| formula | symmetry | system | observed | functional | remark | result |
|---|---|---|---|---|---|---|
| rhombohedral indium gallium zinc oxide(11-20) slab | R3m | 5.0 Å thin film | - | PBE | - | E_surf 1.1 J m⁻² |
| Hf2TiVO8 | P-1 | - | - | PBEsol | - | heat of formation -3.1 eV atom⁻¹ |
| rhombohedral Ca1 Pb1 S2(11-20) slab | R-3m | 8.1 Å thin film | - | PET-OMAD-S (machine-learned potential) | - | E_surf 0.6 J m⁻² |
| cubic molybdenum(110) slab | Im-3m | 13.4 Å thin film | work function 4.95 eV ((110) face) | PBEsol | - | electron work function 4.6 eV |
| C40 HfSn2 | - | Ti on the Hf site (Ti_Hf), Ti doping level: 16.7% | - | PBEsol | - | electronic DOS in a window of about ±0.4 eV centered on the Fermi energy 0.441 states/eV per atom |
| monoclinic Ge1 O4 Sn1 | P2 | - | - | PBE | - | heat of formation -1.5 eV atom⁻¹ |
| Ba3P | P-31m | K substituting for Ba, 1 in 18 | - | r2SCAN+SOC | - | electronic DOS in a window of about ±0.4 eV centered on the Fermi energy 0.989 states/eV per atom |
| monoclinic Ga4 In2 S5 Se1 | Cm | - | - | r2SCAN+D3(BJ) | - | cell volume per atom 24 Å³ per atom |
| rhombohedral Ga1 In1 Se2 | R3m | atomically thin sheet, 1 layer thick | - | SevenNet-0+D3(BJ) (machine-learned potential) | - | cleavage energy 0.3 J m⁻² |
| LaAuGe | P63mc | neutral Ge vacancy, 24-atom cell | - | PBEsol | - | electronic DOS in a window of about ±0.4 eV centered on the Fermi energy 0.431 states/eV per atom |
| orthorhombic Hf1 Si2 Ti1(010) slab | Pmc21 | 10.3 Å thin film | - | PET-OMAD-S (machine-learned potential) | - | E_surf 2.4 J m⁻² |
| monoclinic Al1 As4 Ga3(010) slab | Cm | 4.0 Å thin film | - | LDA | - | electron affinity χ 4.0 eV |
| C49 titanium disilicide | - | - | TiSi2 (Fddd): volume 14.14 Å³/atom (diffraction) | LDA | - | cell volume per atom 14 Å³ per atom |
| orthorhombic Al1 As2 Ga1 | C222 | neutral Cu at an interstitial site (Cu_i), 24-atom supercell, referenced to the pure elements | - | LDA | doubtful: it includes the strain energy of another functional's geometry | defect formation enthalpy ΔHf 1.5 eV |
| Cd2MgSe3 | I-4m2 | (100) surface, 8.6 Å film | - | PBEsol | - | electron affinity χ 4.2 eV |
| orthorhombic Ag2 Au3 Sr1 | Cmmm | - | - | PBE | - | theoretical density 11.25 g/cm3; avg. NN distance rNN 2.922 Å; lattice parameter a 5.666 Å; b-axis length 9.968 Å; cell parameter along the c axis 4.675 Å; average nearest-neighbor distance around Ag (CN = 6) 2.846 Å |